Compound & Space group & System & Method & Result & observed \\
\hline
Cu2MgSiTeSe3 & Cm & - & AMSET without the carriers' screening of phonons (r2SCAN's bands fitted to HSE06's, with spin-orbit coupling) & mobility of holes at 300 K by AMSET 96 cm²/(V s); peak power factor with holes at 300 K by AMSET 9.6 μW/(cm K²); Seebeck coefficient with 10¹⁹ holes per cm³ at 300 K by AMSET 257 μV/K; peak figure of merit with holes at 300 K for an assumed lattice 0.17; mobility of holes at 300 K by AMSET along the second-best axis 78 cm²/(V s); rate at which polar phonons scatter holes in the pure crystal at 300 K 30.1 per ps & - \\
GaNO2Zn2 & Cmc2_1 & - & AMSET without the carriers' screening of phonons (r2SCAN's bands fitted to HSE06's, with spin-orbit coupling) & mobility of holes at 300 K by AMSET 19 cm²/(V s); peak power factor with holes at 300 K by AMSET 5.7 μW/(cm K²); Seebeck coefficient with 10¹⁹ holes per cm³ at 300 K by AMSET 391 μV/K; mobility of holes at 300 K by AMSET along the second-best axis 21 cm²/(V s); rate at which polar phonons scatter holes in the pure crystal at 300 K 43.7 per ps; share of polar phonons in the pure crystal's scattering of holes at 300 K 79 % & - \\
BeHgS2 & I-42d & temperature: 300, carriers: holes, doping: 19 & AMSET in r2SCAN with spin-orbit coupling & mobility of holes at 300 K by AMSET 12 cm²/(V s); Seebeck coefficient with 10¹⁹ holes per cm³ at 300 K by AMSET 311 μV/K; peak power factor with holes at 300 K by AMSET 18.6 μW/(cm K²) & - \\
wurtz-stannite copper zinc silicon sulfide & - & - & AMSET without the carriers' screening of phonons (r2SCAN's bands fitted to HSE06's, with spin-orbit coupling) & mobility of holes at 300 K by AMSET 40 cm²/(V s); Seebeck coefficient with 10¹⁹ holes per cm³ at 300 K by AMSET 302 μV/K; mobility of holes at 300 K by AMSET along the second-best axis 22 cm²/(V s); rate at which polar phonons scatter holes in the pure crystal at 300 K 44.2 per ps; share of polar phonons in the pure crystal's scattering of holes at 300 K 96 %; conductivity with 10¹⁹ holes per cm³ at 300 K by AMSET 30 S/cm & - \\
AgZnGaTe3 & Cm & - & AMSET without the carriers' screening of phonons (r2SCAN's bands fitted to HSE06's, with spin-orbit coupling) & mobility of holes at 300 K by AMSET 171 cm²/(V s); peak power factor with holes at 300 K by AMSET 6.29 μW/(cm K²); Seebeck coefficient with 10¹⁹ holes per cm³ at 300 K by AMSET 205 μV/K; mobility of holes at 300 K by AMSET along the second-best axis 100 cm²/(V s); rate at which polar phonons scatter holes in the pure crystal at 300 K 29.5 per ps; share of polar phonons in the pure crystal's scattering of holes at 300 K 92 % & - \\
chalcopyrite lithium indium telluride & I-42d & - & AMSET without the carriers' screening of phonons (r2SCAN's bands fitted to HSE06's, with spin-orbit coupling) & mobility of holes at 300 K by AMSET 33 cm²/(V s); peak power factor with holes at 300 K by AMSET 5.9 μW/(cm K²); Seebeck coefficient with 10¹⁹ holes per cm³ at 300 K by AMSET 279 μV/K; peak figure of merit with holes at 300 K for an assumed lattice 0.14; mobility of holes at 300 K by AMSET along the second-best axis 30 cm²/(V s); rate at which polar phonons scatter holes in the pure crystal at 300 K 79.0 per ps & - \\
cubic cadmium sulfide & F-43m & temperature: 300, bands: hse06, carriers: holes, doping: 19 & AMSET without the carriers' screening of phonons (r2SCAN's bands fitted to HSE06's, with spin-orbit coupling) & mobility of holes at 300 K by AMSET 19 cm²/(V s); mobility of holes at 300 K by AMSET along the second-best axis 19 cm²/(V s); share of polar phonons in the pure crystal's scattering of holes at 300 K 85 %; rate at which polar phonons scatter holes in the pure crystal at 300 K 89.0 per ps; mobility with 10¹⁹ holes per cm³ at 300 K by AMSET 13 cm²/(V s); conductivity with 10¹⁹ holes per cm³ at 300 K by AMSET 21 S/cm & CdS (P63mc): hole mobility = 0.005 m²/(V s), or 50 cm²/(V s) (300 K, pure) \\
S2Sc2Se & Fddd & temperature: 300, bands: hse06, carriers: holes, doping: 19 & AMSET (r2SCAN's bands fitted to HSE06's, with spin-orbit coupling) & mobility of holes at 300 K by AMSET 61.2 cm²/(V s); mobility of holes at 300 K by AMSET along the second-best axis 50 cm²/(V s); share of polar phonons in the pure crystal's scattering of holes at 300 K 98 %; rate at which polar phonons scatter holes in the pure crystal at 300 K 57.5 per ps; mobility with 10¹⁹ holes per cm³ at 300 K by AMSET 71 cm²/(V s); conductivity with 10¹⁹ holes per cm³ at 300 K by AMSET 113 S/cm & - \\
orthorhombic magnesium germanium nitride & - & - & AMSET without the carriers' screening of phonons (r2SCAN's bands fitted to HSE06's, with spin-orbit coupling) & mobility of holes at 300 K by AMSET 63 cm²/(V s); peak power factor with holes at 300 K by AMSET 4.9 μW/(cm K²); Seebeck coefficient with 10¹⁹ holes per cm³ at 300 K by AMSET 313 μV/K; peak figure of merit with holes at 300 K for an assumed lattice 0.14; mobility of holes at 300 K by AMSET along the second-best axis 26 cm²/(V s); rate at which polar phonons scatter holes in the pure crystal at 300 K 15.2 per ps & - \\
chalcopyrite copper aluminum diselenide & I-42d & temperature: 300, carriers: holes, doping: 19 & AMSET in r2SCAN with spin-orbit coupling & mobility of holes at 300 K by AMSET 60 cm²/(V s); Seebeck coefficient with 10¹⁹ holes per cm³ at 300 K by AMSET 304 μV/K & - \\
K2Se3Te & P2_1/c & - & AMSET without the carriers' screening of phonons (r2SCAN's bands fitted to HSE06's, with spin-orbit coupling) & mobility of holes at 300 K by AMSET 1 cm²/(V s); peak power factor with holes at 300 K by AMSET 0.4 μW/(cm K²); Seebeck coefficient with 10¹⁹ holes per cm³ at 300 K by AMSET 391 μV/K; peak figure of merit with holes at 300 K for an assumed lattice 0.01; mobility of holes at 300 K by AMSET along the second-best axis 1 cm²/(V s); rate at which polar phonons scatter holes in the pure crystal at 300 K 366.8 per ps & - \\
BeCdS2 & Pna2_1 & - & AMSET without the carriers' screening of phonons (r2SCAN's bands fitted to HSE06's, with spin-orbit coupling) & mobility of holes at 300 K by AMSET 21 cm²/(V s); peak power factor with holes at 300 K by AMSET 4.1 μW/(cm K²); Seebeck coefficient with 10¹⁹ holes per cm³ at 300 K by AMSET 301 μV/K; peak figure of merit with holes at 300 K for an assumed lattice 0.10; mobility of holes at 300 K by AMSET along the second-best axis 17 cm²/(V s); rate at which polar phonons scatter holes in the pure crystal at 300 K 77.3 per ps & - \\
ilmenite-type CuVO3 & R-3 & - & AMSET without the carriers' screening of phonons (r2SCAN's bands fitted to HSE06's, with spin-orbit coupling) & mobility of holes at 300 K by AMSET 3 cm²/(V s); peak power factor with holes at 300 K by AMSET 10.4 μW/(cm K²); Seebeck coefficient with 10¹⁹ holes per cm³ at 300 K by AMSET 563 μV/K; peak figure of merit with holes at 300 K for an assumed lattice 0.28; mobility of holes at 300 K by AMSET along the second-best axis 4 cm²/(V s); rate at which polar phonons scatter holes in the pure crystal at 300 K 84.4 per ps & - \\
Zn2SeS & P-4m2 & - & AMSET (r2SCAN's bands fitted to HSE06's, with spin-orbit coupling) & mobility of holes at 300 K by AMSET 37.9 cm²/(V s); peak power factor with holes at 300 K by AMSET 16.9 μW/(cm K²); Seebeck coefficient with 10¹⁹ holes per cm³ at 300 K by AMSET 284 μV/K; peak figure of merit with holes at 300 K for an assumed lattice 0.31; mobility of holes at 300 K by AMSET along the second-best axis 43 cm²/(V s); rate at which polar phonons scatter holes in the pure crystal at 300 K 63.5 per ps & - \\
SbSiTe3 & R-3 & temperature: 300, bands: hse06, carriers: holes, doping: 19 & AMSET without the carriers' screening of phonons (r2SCAN's bands fitted to HSE06's, with spin-orbit coupling) & mobility of holes at 300 K by AMSET 49 cm²/(V s); mobility of holes at 300 K by AMSET along the second-best axis 35 cm²/(V s); share of polar phonons in the pure crystal's scattering of holes at 300 K 93 %; rate at which polar phonons scatter holes in the pure crystal at 300 K 63.2 per ps; mobility with 10¹⁹ holes per cm³ at 300 K by AMSET 41 cm²/(V s); conductivity with 10¹⁹ holes per cm³ at 300 K by AMSET 65 S/cm & hole mobility = 58 cm²/(V s) (polycrystal, 5.5e+19 carriers per cm³, 295 K, Hall mobility) \\
K2TiO3 (potassium metatitanate) & Cmcm & - & AMSET without the carriers' screening of phonons (r2SCAN's bands fitted to HSE06's, with spin-orbit coupling) & mobility of holes at 300 K by AMSET 3 cm²/(V s); peak power factor with holes at 300 K by AMSET 1.4 μW/(cm K²); Seebeck coefficient with 10¹⁹ holes per cm³ at 300 K by AMSET 412 μV/K; peak figure of merit with holes at 300 K for an assumed lattice 0.04; mobility of holes at 300 K by AMSET along the second-best axis 2 cm²/(V s); rate at which polar phonons scatter holes in the pure crystal at 300 K 302.3 per ps & - \\
MgIn2N2 & R-3m & - & AMSET without the carriers' screening of phonons (r2SCAN's bands fitted to HSE06's, with spin-orbit coupling) & mobility of holes at 300 K by AMSET 90 cm²/(V s); peak power factor with holes at 300 K by AMSET 23.1 μW/(cm K²); Seebeck coefficient with 10¹⁹ holes per cm³ at 300 K by AMSET 387 μV/K; peak figure of merit with holes at 300 K for an assumed lattice 0.62; mobility of holes at 300 K by AMSET along the second-best axis 12 cm²/(V s); rate at which polar phonons scatter holes in the pure crystal at 300 K 22.2 per ps & - \\
In4Se3 (tetraindium triselenide) & Pnnm & temperature: 300, bands: hse06, carriers: holes, doping: 19 & AMSET without the carriers' screening of phonons (r2SCAN's bands fitted to HSE06's, with spin-orbit coupling) & mobility of holes at 300 K by AMSET 106 cm²/(V s); mobility of holes at 300 K by AMSET along the second-best axis 56 cm²/(V s); share of polar phonons in the pure crystal's scattering of holes at 300 K 96 %; rate at which polar phonons scatter holes in the pure crystal at 300 K 60.8 per ps; mobility with 10¹⁹ holes per cm³ at 300 K by AMSET 88 cm²/(V s); conductivity with 10¹⁹ holes per cm³ at 300 K by AMSET 142 S/cm & - \\
AsCuGa2Te2 & I-4m2 & temperature: 300, bands: hse06, carriers: holes, doping: 19 & AMSET without the carriers' screening of phonons (r2SCAN's bands fitted to HSE06's, with spin-orbit coupling) & mobility of holes at 300 K by AMSET 462 cm²/(V s); mobility of holes at 300 K by AMSET along the second-best axis 535 cm²/(V s); share of polar phonons in the pure crystal's scattering of holes at 300 K 92 %; rate at which polar phonons scatter holes in the pure crystal at 300 K 10.5 per ps; mobility with 10¹⁹ holes per cm³ at 300 K by AMSET 150 cm²/(V s); conductivity with 10¹⁹ holes per cm³ at 300 K by AMSET 241 S/cm & - \\
SrCu2O2 & I41/amd & - & AMSET without the carriers' screening of phonons (r2SCAN's bands fitted to HSE06's, with spin-orbit coupling) & mobility of holes at 300 K by AMSET 3 cm²/(V s); peak power factor with holes at 300 K by AMSET 1.9 μW/(cm K²); Seebeck coefficient with 10¹⁹ holes per cm³ at 300 K by AMSET 425 μV/K; peak figure of merit with holes at 300 K for an assumed lattice 0.05; mobility of holes at 300 K by AMSET along the second-best axis 4 cm²/(V s); rate at which polar phonons scatter holes in the pure crystal at 300 K 250.3 per ps & hole mobility = 0.46 cm²/(V s) (p-type, activated transport) \\
chalcopyrite-type zinc germanium phosphide & - & - & AMSET without the carriers' screening of phonons (r2SCAN's bands fitted to HSE06's, with spin-orbit coupling) & mobility of holes at 300 K by AMSET 435 cm²/(V s); Seebeck coefficient with 10¹⁹ holes per cm³ at 300 K by AMSET 272 μV/K; mobility of holes at 300 K by AMSET along the second-best axis 408 cm²/(V s); rate at which polar phonons scatter holes in the pure crystal at 300 K 8.3 per ps; share of polar phonons in the pure crystal's scattering of holes at 300 K 85 %; conductivity with 10¹⁹ holes per cm³ at 300 K by AMSET 197 S/cm & hole mobility = 20 cm²/(V s) (1e+13 carriers per cm³, p-type) \\
Ga4Sb2SeSn & I-42m & - & AMSET without the carriers' screening of phonons (r2SCAN's bands fitted to HSE06's, with spin-orbit coupling) & mobility of holes at 300 K by AMSET 349 cm²/(V s); peak power factor with holes at 300 K by AMSET 17.4 μW/(cm K²); Seebeck coefficient with 10¹⁹ holes per cm³ at 300 K by AMSET 228 μV/K; peak figure of merit with holes at 300 K for an assumed lattice 0.35; mobility of holes at 300 K by AMSET along the second-best axis 308 cm²/(V s); rate at which polar phonons scatter holes in the pure crystal at 300 K 12.6 per ps & - \\
rocksalt strontium polonide & - & temperature: 300, carriers: holes, doping: 19 & AMSET in r2SCAN with spin-orbit coupling & mobility of holes at 300 K by AMSET 40 cm²/(V s); Seebeck coefficient with 10¹⁹ holes per cm³ at 300 K by AMSET 239 μV/K; peak power factor with holes at 300 K by AMSET 16.6 μW/(cm K²) & - \\
alpha-potassium nitrate & Pnma & temperature: 300, bands: hse06, carriers: holes, doping: 19 & AMSET without the carriers' screening of phonons (r2SCAN's bands fitted to HSE06's, with spin-orbit coupling) & mobility of holes at 300 K by AMSET 0.0 cm²/(V s); mobility of holes at 300 K by AMSET along the second-best axis 0.0 cm²/(V s); share of polar phonons in the pure crystal's scattering of holes at 300 K 98 %; rate at which polar phonons scatter holes in the pure crystal at 300 K 1024.2 per ps; mobility with 10¹⁹ holes per cm³ at 300 K by AMSET 0.0 cm²/(V s); conductivity with 10¹⁹ holes per cm³ at 300 K by AMSET 0.00 S/cm & - \\